First-principles data

r2SCAN gives Sr2MnMoO6 (space group I4/m) a V/N of 12.7 A^3/atom. Measurements on Sr2MnMoO6 (P21/c) find a volume of 12.81 Å³/atom (diffraction).
r²SCAN+rVV10 gives LiCaH3 (space group Pm-3m) a V/N of 9.3 A^3/atom.
r2SCAN gives NaBiS2 (space group I4_1/amd) a V/N of 23.4 A^3/atom.
r²SCANh gives TiO2 (space group C2) a V/N of 12.8 A^3/atom. As measured, TiO2 (P42/mnm) has a volume of 10.39 Å³/atom (300 K, diffraction).
r²SCAN+U+rVV10 predicts that Cs2CuMnCl6 (space group C2/m) has a V/N of 27.1 A^3/atom.
PBE predicts that PbAl2O4 (space group P6_3) has a V/N of 15.6 A^3/atom. In experiments on PbAl2O4 (P1), the volume is 14.14 Å³/atom (diffraction).
r²SCAN+U predicts that KSrTiOsO6 (space group P4mm) has a V/N of 12.0 A^3/atom.
r²SCAN+U gives NaMnF4 (space group I4_1md) a V/N of 13.1 A^3/atom. Measurements on NaMnF4 (P21/c) find a volume of 12.78 Å³/atom (diffraction).
r2SCAN gives MnTe (space group Cm) a V/N of 28.2 A^3/atom. When MnTe (P63/mmc) is measured, the volume is 25.08 Å³/atom (diffraction).
r²SCAN+rVV10 predicts that GaTaO4 (space group P2_12_12) has a V/N of 10.7 A^3/atom.
PBE predicts that LaCo2 (space group R-3m) has a V/N of 16.3 A^3/atom.
r2SCAN gives LiFeS2 (space group I222) a V/N of 21.5 A^3/atom.
r2SCAN gives ThGeTe (space group Pnma) a V/N of 27.7 A^3/atom.
HSE06 gives WMoF6 (space group P4/mmm) a V/N of 17.1 A^3/atom.
r2SCAN predicts that Pr2Fe3Co6Si9 (space group I4/mmm) has a V/N of 12.9 A^3/atom.
r²SCAN+rVV10 gives Fr2Rb2OBr2 (space group Pbam) a V/N of 39.0 A^3/atom.
r2SCAN gives CaSnGeO5 (space group C2/c) a V/N of 12.9 A^3/atom.
r2SCAN gives Sc3RhC4 (space group C2/m) a V/N of 11.6 A^3/atom. Experimentally, Sc3RhC4 (C2/m) has a volume of 11.55 Å³/atom (diffraction).
r2SCAN gives LiCo3S4 (space group I-42m) a V/N of 18.0 A^3/atom.
r2SCAN gives MnNb3S6 (space group P6_322) a V/N of 18.4 A^3/atom.
r²SCAN+U gives FeF4 (space group P2_1/c) a V/N of 12.5 A^3/atom.
r²SCAN+rVV10 predicts that Ta14Os2PdSe2 (space group I4/mmm) (no spin) has a V/N of 17.6 A^3/atom.
r²SCAN+rVV10 gives CaHgSi (space group P6_3/mmc) a V/N of 23.0 A^3/atom.
r2SCAN predicts that CaB2C6 (space group Fmm2) has a V/N of 11.4 A^3/atom.